Within HSE06, a cubic Cu₂O(311) slab (Pn3̄m, no. 224) (film 6.4 angstroms in thickness) is found to have an E_vac − E_CBM of 3.59 eV. In experiments on Cu2O (cuprite, Pn-3m), the electron affinity is 3.2 eV.
CsAuC2 (P4/mmm) was studied in HSE06, where its calculated widest band gap in the vicinity of the Fermi level equals 2.878 eV and its calculated HOMO-LUMO energy gap ΔEHL equals 2.878 eV.
Within LDA, BaBrI (P-62m) (remark: doubtful: it includes the strain energy of another functional's geometry) is found to have a formation enthalpy of -2.42 eV atom⁻¹.
The (110) surface of Nb5Mo4Co (P4/mmm) (6.8 Å film) was studied in r2SCAN, where its calculated bandgap equals 0.00 eV.
a rhombohedral Co₃Ge₂(101̄1) slab (R3̄m, no. 166) (film 4.2 angstroms in thickness) was studied in PBEsol, where its surface energy per unit area equals 1.74 J/m².
A neutral O vacancy in Rb2Sn2O3 (R-3m) (28-atom cell, from the pure elements) was studied in LDA (remark: doubtful: it includes the strain energy of another functional's geometry), where its formation energy E_f equals 4.33 eV.
Within PBEsol, a monoclinic AgIn(100) slab (P2₁/m, no. 11) (film 13.0 angstroms in thickness) is found to have a mean nearest-neighbor separation of 2.787 Å, a film thickness (nucleus to nucleus) of 10.96 Å and a shortest interatomic distance of 2.760 Å.
A (110) film of Sr2MgZn (about 14 Å thick (on the ordered crystal's own axes), with Ag for the outermost Zn) was studied in PBEsol, where its mean nearest-neighbor separation equals 3.298 Å, its vertical distance between the top and bottom atoms equals 11.15 Å and its distance from a substituted site to the nearest host atom in the film equals 3.129 Å.
Within r2SCAN, a hexagonal Ti₃Pd₃Ge₂Si(101̄0) slab (P6̄2m, no. 189) (film 17.0 angstroms in thickness) is found to have a D(E) averaged from about 0.2 eV below to about 0.2 eV above EF of 0.675 states/eV per atom.
orthorhombic Ti₃V (Cmcm, no. 63) was studied in r2SCAN, where its V/N equals 16.2 Å³/atom.
Within r2SCAN, a neutral In vacancy in Ba5InSi2 (I4/mcm) (32-atom cell) is found to have a mean outward relaxation of the nearest neighbours around the defect of 0.031 Å and a maximum host-atom displacement of 0.320 Å.
A nitrogen-on-boron substitution (site 2 of 2) in rhombohedral MoB₂ (1 of 16 replaced) was studied in HSE06 (remark: doubtful: it includes the strain energy of another functional's geometry), where its substitution energy equals 4.74 eV.
A manganese-on-chromium substitution in tetragonal V₃Cr (P4/mmm, no. 123) (1 of 8 replaced) was studied in r2SCAN, where its D(E) averaged from about 0.4 eV below to about 0.4 eV above EF equals 1.302 states/eV per atom.
Within PBEsol, a thin (112̄0)-oriented layer of VO (~9 Å thick, outermost O replaced by Se) is found to have a mean nearest-neighbor separation of 2.089 Å, a vertical distance between the top and bottom atoms of 9.714 Å and a distance from a substituted site to the nearest host atom in the film of 2.372 Å.
monoclinic Pb₄AtI₇ (Cm, no. 8) was studied in r2SCAN, where its calculated bandgap equals 2.53 eV.
Within PBEsol, Ca2Ir2Ni (Immm) is found to have a D(E) averaged from about 0.2 eV below to about 0.2 eV above EF of 0.566 states/eV per atom.
Within r2SCAN, the (110) surface of V2CrMn (Fm-3m) (4.0 Å film) is found to have a D(E) averaged from about 0.2 eV below to about 0.2 eV above EF of 1.303 states/eV per atom.
A ruthenium-on-iron substitution in rhombohedral Mg₂Fe₃P (R3̄m, no. 166) (1 of 12 replaced) was studied in HSE06 (remark: not the ground state), where its D(E) averaged from about 0.4 eV below to about 0.4 eV above EF equals 0.323 states/eV per atom, its spin polarization near the Fermi level equals -12.03 %, its total magnetic moment per cell equals 29.75 μ_B and its maximum atom-resolved spin moment equals 3.007 μ_B.
Within LDA, an arsenic-on-sulfur substitution (site 3 of 3) in monoclinic Sn₄S₃Se₃Te₂ (Pm, no. 6) (1 of 6 replaced) (remark: doubtful: it includes the strain energy of another functional's geometry) is found to have a substitution energy of 1.11 eV.
Within r²SCAN+D3(BJ), a germanium-on-gallium substitution (site 4 of 7) in trigonal Ga₇AlSe₅S₃ (P3m1, no. 156) (1 of 21 replaced) is found to have a substitution energy of 2.08 eV.
A lead-on-indium substitution in orthorhombic In₂GaAl₄P₇ (Imm2, no. 44) (1 of 4 replaced) was studied in HSE06 (remark: doubtful: the run may have ended in a false, metastable or unconverged electronic or spin state), where its calculated widest band gap in the vicinity of the Fermi level equals 1.043 eV, its calculated HOMO-LUMO energy gap ΔEHL equals 0.000 eV, its total magnetic moment per cell equals 0.000 μ_B and its maximum atom-resolved spin moment equals 0.000 μ_B.
Within rVV10, ScHf3Te8 (C2/m) is found to have a lowest q = 0 optical phonon frequency ν_opt (minus sign if imaginary) of 51.43 cm⁻¹.
A thin (100)-oriented layer of CaBi₂F₈ (about 8 Å thick, orientation given in the ordered crystal's axes, with chlorine in place of the outermost fluorine) was studied in HISS, where its E_vac − E_CBM equals 4.47 eV.
The (11-20) surface of Zr4AlC2Sb (P-6m2) (6.7 Å film) was studied in SOGGA, where its D(E) averaged from about 0.2 eV below to about 0.2 eV above EF equals 0.647 states/eV per atom.